Simulation summary

| formula | space group | system | functional | remark | result | observed |
|---|---|---|---|---|---|---|
| ordered In₀.₅Al₀.₅N | Pmc2₁, orthorhombic | - | DFT (PBE) | - | unit cell dimension a 3.322 Å; unit-cell parameter b 5.816 Å; unit-cell parameter c 5.424 Å; crystal density 5.382 g/cm^3; average nearest-neighbor distance 1.973 Å; shortest interatomic distance 1.897 Å | - |
| Ta₂Se₅ | Pmmn, orthorhombic | two-dimensional crystal, 1L | r2SCAN+rVV10 | - | electron affinity 5.37 eV | - |
| tetragonal PbO | - | two-dimensional crystal, 3L | rev-vdW-DF2 | - | electron affinity 2.71 eV | - |
| alpha-RbC₂N₃(100) surface | - | film 8.6 angstroms in thickness | rSCAN | - | electron affinity 1.57 eV | - |
| PdAs₂(001) surface | C2/c, monoclinic | film 13.3 angstroms in thickness | DFT (PBE) | doubtful: it includes the strain energy of another functional's geometry | surface energy 1.14 J m⁻² | - |
| zincblende InSb | F4̄3m, cubic | neutral In-on-Sb antisite (In_Sb), 32-site supercell | DFT (PBE) | doubtful: the moment doesn't fit the electron count, so bands are partly filled on this k-mesh | total spin magnetic moment of the cell 0.960 μB; largest atomic spin magnetic moment 0.203 μB | - |
| VGeSi(110) surface | F222, orthorhombic | film 4.1 angstroms in thickness | DFT (r2SCAN) | - | calculated band gap 0.00 eV | - |
| cubic ScN(110) surface | - | film 9.5 angstroms in thickness | revPBE | - | electron affinity 2.38 eV | - |
| Zr₃Si₃N₈ | R3, rhombohedral | C at the N position (C_N) (next to 3 Si), sublattice concentration 1/16 | DFT (PBE) | - | calculated largest energy gap near the Fermi level 1.229 eV; calculated E_gap (HOMO-LUMO) 0.915 eV | - |
| CdO(001) surface | Fm3̄m, cubic | film 7.1 angstroms in thickness | AM05 | doubtful: it includes the strain energy of another functional's geometry | surface energy 0.71 J m⁻² | CdO (Fm-3m): mean surface energy = 0.5 J/m² (rough surface enthalpy from heat of dissolution of powder, heat of solution calorimetry) |
| ordered Ga₀.₅Al₀.₅Sb | Cm, monoclinic | Cd at the Al position (Cd_Al), (112̄0)-oriented, in-plane biaxial strain of -1.5%, 1 of 8 sites doped | DFT (PBE) | - | ΔE_sub 0.66 eV | - |
| ferroelectric LiTaO₃(112̄0) surface | - | film 7.8 angstroms in thickness | DFT (r2SCAN) | - | surface energy 1.54 J m⁻² | - |
| TiO₂-II | - | - | DFT (LDA) | - | volume per atom 9.9 Å3/atom | TiO2 (P42/mnm): volume = 10.40 Å³/atom (diffraction) |
| Na₃AlP₂ | C2/c, monoclinic | neutral Al vacancy defect (v_Al), 24 atoms per supercell, pure elements as reference | PET-OMat-S (machine-learned potential) | - | defect formation energy 4.30 eV | - |
| Zr₂Ag | - | (001)-oriented film, ~12 Å thick, outermost Zr replaced by Hf | optB86b-vdW | - | WF 4.02 eV | - |
| HfZrS4 | C2/m | sheet, 3 layers | PBE+D3(BJ) | - | cleavage energy 0.42 J m⁻² | - |